Simulation summary

[PBE] cubic iron (Fe) in I-43m, no. 217: mass per unit volume = 7.708 g/cm3; vs experiment: Fe (Im-3m): density = 7.8 g/cm³ (99.98% pure)
[PBEsol] trigonal ordered Ga₀.₅Al₀.₅N in P3m1, no. 156, (0001) biaxial strain, ε = +0.5%: a-axis length = 3.163 Å, c = 5.088 Å, mass per unit volume = 4.698 g/cm3, ⟨dNN⟩ = 1.913 Å, minimum first-shell coordination distance d_min of Al = 1.900 Å, largest Al–ligand distance in the first coordination shell = 1.913 Å
[PBEsol] rock-salt ScS in Fm-3m: atomic volume = 17 Å^3/atom; vs experiment: volume = 17.23 Å³/atom (diffraction)
[PET-MAD-S 1.6 (machine-learned potential)] CaCd2Sb2 in P-3m1: atomic volume = 29 Å^3/atom; vs experiment: volume = 28.44 Å³/atom (diffraction)
[PBEsol] rhombohedral Ti₃V₂CN₄ in R3m, no. 160: heat of formation = -1.5 eV/atom
[LDA] orthorhombic iron(III) tantalate (FeTaO₄) in Cmmm, no. 65 (remark: not the ground state): magnetic moment = 0.8 μB/atom
[rev-vdW-DF2] Sc2Ge3Se6 in R3m: DOS near EF (about ±0.4 eV) = 0.202 states/eV per atom
[r2SCAN] orthorhombic TiNbGe₂ in Cmmm, no. 65: heat of formation = -0.4 eV/atom